Simulation summary

caesium selenide (Pnma)
functional: HSE06+D3
V/N: 41 A^3/atom

Na2RuONCl5 (Pmn21)
functional: r2SCAN+rVV10
V/N: 22 A^3/atom

ZrZnInAl (P4/mmm)
functional: DFT-r2SCAN
V/N: 18 A^3/atom

Tl2PbHfS4 (C2/c)
functional: r2SCAN+rVV10
V/N: 25 A^3/atom
lab value: volume = 25.19 Å³/atom (296 K, diffraction)